Task: estimate the PET-OMat-S (machine-learned potential) result for InVO4-III (+1.5% shear strain between [010] and [001]).
Answer: lowest optical phonon at the zone centre (negative if imaginary) 100.4 cm⁻¹

Q: What does r2SCAN give for CaLa2InN (P4/mmm)?
A: The density of states within about 0.4 eV of the Fermi level is 0.409 states/eV per atom and the highest zone-centre vibration of the computed cell is 368.8 cm⁻¹.

Q: What does r2SCAN give for HfZr3Pd2 (P4mm)?
A: The resistivity times mean free path, ρλ (along c) is 15.15 10⁻¹⁶ Ω m².

Q: What does r2SCAN give for Y6C3Se2S (C2/m) (+0.5% biaxial strain in the (001) plane)?
A: The theoretical band gap is 0.15 eV.

Q: What does r2SCAN+SOC give for TiTaAl2 (P2/m)?
A: The density of states within about 0.2 eV of the Fermi level is 0.810 states/eV per atom and the mean Fermi velocity is 2.790 10⁵ m/s.

Task: estimate the HSE06 result for Ag2MnPbSe4 (I-42m).
Answer: volume 28.2 Å³ per atom

Task: estimate the HSE06 result for Cd5ZnSe2S2Te2 (Cm).
Answer: volume 28.7 Å³ per atom

Q: What does PBEsol give for Zn2SnO4 (I-42m) (remark: without LO-TO splitting)?
A: The top optical phonon is 651 cm⁻¹.
In the lab, Zn2SnO4 (inverse spinel, Fd-3m) shows a highest zone-centre phonon of 667 cm⁻¹ (ceramic, 300 K, Raman spectroscopy).

Task: estimate the PET-OMat-S (machine-learned potential) result for Mg2Cu3S4Te (R3m) (+3% uniaxial strain along [0001]) (remark: without LO-TO splitting).
Answer: top optical phonon 391 cm⁻¹

Task: estimate the r2SCAN+SOC result for Sr2Ca2Mg2P2BiSb (Cm).
Answer: energy of formation -1.13 eV per atom

Task: estimate the PBEsol result for CsRbP2F8 (C2).
Answer: energy of formation -2.53 eV per atom

Task: estimate the PET-OMat-S (machine-learned potential) result for InGa2Al3P6 (P3m1).
Answer: bulk modulus 74 GPa

Task: estimate the PBEsol result for Sc2S (P63mc) (remark: doubtful).
Answer: resistivity at 300 K 102.6 μΩ cm

Task: estimate the PBEsol result for FeNi5 (P-6m2).
Answer: transverse speed of sound in a polycrystal 3.158 km/s and elastic Debye temperature 480.4 K

Q: What does r2SCAN give for CuScSn (P63mc) (remark: without LO-TO splitting)?
A: The top optical phonon is 252 cm⁻¹.

Task: estimate the LDA result for L12 Au3Cu (-2% biaxial strain in the (110) plane).
Answer: theoretical band gap 0.00 eV
As measured, unstrained Au3Cu (ordered L1_2, Pm-3m) has a band gap of 0 eV (metallic, no gap).

Q: What does r2SCAN+D3(BJ) give for SnPt2Se6 (P-3m1) (+1.5% biaxial strain in the (0001) plane)?
A: The volume is 22.9 Å³ per atom.

Q: What does PBEsol give for SrAgIn2Sn (I4mm)?
A: The bulk modulus is 51 GPa.

Q: What does r2SCAN give for Ta3Ti2CN4 (P-6m2) (on the lattice of Ta3V2CN4)?
A: The density of states within about 0.2 eV of the Fermi level is 0.306 states/eV per atom, the spin polarisation near the Fermi level is 43.72 % and the largest spin moment on one atom is 0.409 μB.

Q: What does HSE06 give for BaSr2ZrAl2O9 (P-3m1)?
A: The density of states within about 0.4 eV of the Fermi level is 0.454 states/eV per atom, the highest zone-centre vibration of the computed cell is 783.8 cm⁻¹ and the energy of mixing from Sr3ZrAl2O9 and Ba3ZrAl2O9 in the P-3m1 structure is 8.179 meV/atom.

Q: What does r2SCAN+D3(BJ) give for HfZrSn2S8 (Cm)?
A: The volume is 22.9 Å³ per atom.

Task: estimate the rVV10 result for AgNCO (P21/m) (-1.5% uniaxial strain along [100]).
Answer: theoretical smallest direct gap 2.987 eV

Task: estimate the HSE06 result for LaCuSeTe (R-3m).
Answer: theoretical smallest direct gap 1.611 eV and hole mass (harmonic mean over directions) 0.471 m_e

Task: estimate the r2SCAN result for HgZn4Te5 (R3m).
Answer: hole mass (harmonic mean over directions) 0.238 m_e